{"compound": "(110)-oriented KLaMo₂O₈ surface", "space_group": "C2/m", "method": "r2SCAN+rVV10", "ionisation energy [eV]": 6.3}
{"compound": "MgO₄Te", "space_group": "P2₁/c", "system": "element: O", "method": "r2SCAN, with a core hole", "site-averaged oxygen 1s XPS binding energy calculated with a core hole [eV]": 528.96, "maximum O 1s BE difference between sites [eV]": 0.89}
{"compound": "LaO₆Tl₃", "space_group": "P2₁/m", "method": "DFT-HSE06", "theoretical band gap [eV]": 1.3}
{"compound": "orthorhombic CaTiO3", "space_group": "Pnma", "system": "(001) surface", "method": "r2SCAN+U+rVV10", "E_surf [J/m^2]": 1.4}
{"compound": "(111̄)-oriented O₅Pb₂W surface", "space_group": "C2/m", "method": "r2SCAN+rVV10", "E_surf [J/m^2]": 0.4}
{"compound": "TlAsO3", "space_group": "R-3", "method": "derived from a search for surface states (r2SCAN)", "semilocal E_g(surface)/E_g(bulk) [%]": 100}
{"compound": "La₃O₆Zn", "space_group": "Cmc2₁", "method": "DFT-r2SCAN", "maximum atomic magnetic moment μ_max [Bohr magnetons]": 0.46, "volume magnetization μ_0M [T]": 0.07, "lowest energy among non-FM spin configurations, referenced to FM [meV per magnetic atom]": 4}
{"compound": "Bi₁₆CuO₄₈Sr₇", "space_group": "C2/m", "method": "DFT-HSE06", "density ρ [g/cm^3]": 7.10, "formation energy with respect to competing phases [meV/atom]": 70}
{"compound": "Na₂NiO₄Sn", "space_group": "P2/m", "method": "r2SCAN+U", "maximum atomic magnetic moment μ_max [Bohr magnetons]": 1.70, "volume magnetization μ_0M [T]": 0.00, "lowest energy among non-FM spin configurations, referenced to FM [meV per magnetic atom]": -3}
{"compound": "Ba3SrO4", "space_group": "Pm-3m", "method": "DFT-r2SCAN", "depth of the hole polaron level [eV]": 1.07, "self-trapping energy E_ST of a hole [eV]": 0.45, "energy level above the VBM of a hole self-trapped on O [eV]": 1.07}
{"compound": "AgInTe₂", "space_group": "I4̄2d", "method": "DFT-HSE06", "theoretical minimum direct energy gap [eV]": 0.99, "experiment": "smallest direct gap = 1.12 eV (300 K, absorption)"}
{"compound": "AgGaSe₂", "space_group": "P4̄m2", "method": "HSE06+D3", "theoretical band gap [eV]": 1.0, "experiment": "AgGaSe2 (I-42d): band gap = 1.7 eV (optical absorption edge)"}
{"compound": "chalcopyrite CuInS₂", "space_group": "I4̄2d", "system": "neutral vacancy on the Cu sublattice, Cu-rich growth conditions", "method": "DFT-r2SCAN", "energy of formation [eV]": 0.7}
{"compound": "wurtz-stannite Cu₂MgSe₄Si", "system": "compare: mixture", "method": "PBEsol against the same mixture relaxed again", "PBEsol energy relative to the mixture of competing phases [meV/atom]": 23}
{"compound": "Sc8VSi7O28", "space_group": "Cm", "method": "r2SCAN0", "density ρ [g/cm^3]": 3.47, "formation energy with respect to competing phases [meV/atom]": 8}
{"compound": "(201̄)-oriented La₁₆O₁₆RuS₈Se₃ surface", "space_group": "Cm", "method": "DFT-r2SCAN", "E_surf [J/m^2]": 0.8}
{"compound": "(110)-oriented PtTiZn₂ surface", "space_group": "F4̄3m", "method": "DFT-r2SCAN", "workfunction [eV]": 4.5}
{"compound": "BaCl₄₈K₇Rb₁₆Rh₈", "space_group": "Cm", "method": "HSEsol", "remark": "the magnetic order is undecided", "maximum atomic magnetic moment μ_max [Bohr magnetons]": 0.71, "volume magnetization μ_0M [T]": 0.00}
{"compound": "YPdAg", "space_group": "Cmcm", "system": "(001) surface", "method": "DFT-r2SCAN", "E_surf [J/m^2]": 1.2}
{"compound": "Ce2CuGe3", "space_group": "P-6m2", "method": "r2SCAN+rVV10", "average volume per atom [Å³ per atom]": 22}
{"compound": "LiVO3", "space_group": "P21/c", "system": "(011) surface", "method": "r2SCAN+rVV10", "E_surf [J/m^2]": 0.5}
{"compound": "BiPb₄", "space_group": "R3̄m", "method": "DFT-r2SCAN", "average volume per atom [Å³ per atom]": 31}
{"compound": "Cd₄S₃Te", "space_group": "P4̄3m", "method": "DFT-r2SCAN", "theoretical band gap [eV]": 1.1}
{"compound": "BiFeMg₂O₆", "space_group": "R3", "method": "r2SCAN+rVV10", "K_0 [GPa]": 163}